Simulation summary

AlInSb₂ (R3m, No. 160) / HSE06 / calculated smallest direct band-gap energy Eg,dir 1.08 eV
TiMg₂Ba₂N₄ (P4₂/mcm, No. 132) / HSE06 / calculated smallest direct band-gap energy Eg,dir 2.93 eV
VBrCl (P63mc) / r2SCAN+rVV10 / calculated smallest direct band-gap energy Eg,dir 2.38 eV
Cs5CoCl4F4 (P4/mmm) / r2SCAN / calculated smallest direct band-gap energy Eg,dir 0.45 eV
TlRbO₂ (R3̄m, No. 166) / HSE06 / calculated smallest direct band-gap energy Eg,dir 2.24 eV
AgPbSeF (P4/nmm) / HSE06 / calculated smallest direct band-gap energy Eg,dir 2.42 eV
ZnRaTe₂ (Cmc2₁, No. 36) / HSE06 / calculated smallest direct band-gap energy Eg,dir 1.92 eV
MnCoO₂ (R3̄m, No. 166) / r2SCAN+U / calculated smallest direct band-gap energy Eg,dir 2.55 eV
Ag5Au3Hg4P8 (P2/m) / HSE06 / calculated smallest direct band-gap energy Eg,dir 0.58 eV
Al₂CdSe₄ (Fd3̄m, No. 227) / HSE06 / calculated smallest direct band-gap energy Eg,dir 2.44 eV; vs experiment: Al2CdSe4 (I-4): band gap = 3.08 eV (13 K, optical energy gap)
NbSiCl₈ (C2/m, No. 12) / HSE06 / calculated smallest direct band-gap energy Eg,dir 2.19 eV
BaLa2ZnS5 (I4/mcm) / HSE06 / calculated smallest direct band-gap energy Eg,dir 2.33 eV
BiAgCl₆ (R3̄, No. 148) / HSE06 / calculated smallest direct band-gap energy Eg,dir 0.21 eV
Mn₅Na₆Te₈ (C2, No. 5) / r2SCAN / calculated smallest direct band-gap energy Eg,dir 2.06 eV
LiSiB (P6₃mc, No. 186) / HSE06 / calculated smallest direct band-gap energy Eg,dir 2.03 eV
V₂MgF₆ (P2, No. 3) / PBE / calculated smallest direct band-gap energy Eg,dir 1.35 eV
Mg2ZrTiO6 (R3) / r2SCAN / calculated smallest direct band-gap energy Eg,dir 4.31 eV
PtPbF₆ (R3̄, No. 148) / HSE06 / calculated smallest direct band-gap energy Eg,dir 4.47 eV
NiPbSi₂O₆ (C2/c, No. 15) / r2SCAN+U / calculated smallest direct band-gap energy Eg,dir 3.90 eV
cubic K₂SiF₆ (Fm3̄m, No. 225) / PBE0 / calculated smallest direct band-gap energy Eg,dir 10.38 eV / crystal density 2.66 g/cm³; vs experiment: optical gap = 9.6 eV (powder, 7.3 K, exciton peak in synchrotron VUV luminescence excitation spectrum), density = 2.665 g/cm³ (cubic, 290 K)
CsBaZrF7 (Cmcm) / HSE06 / calculated smallest direct band-gap energy Eg,dir 8.25 eV
Y₃LaO₆ (R3, No. 146) / PBE / calculated smallest direct band-gap energy Eg,dir 4.50 eV
Sillén-type BaBiO2Br (Cmcm) / r2SCANh / calculated smallest direct band-gap energy Eg,dir 4.32 eV / crystal density 6.55 g/cm³
Cu₃LiO₄ (C2/m, No. 12) / HSE06 / calculated smallest direct band-gap energy Eg,dir 2.11 eV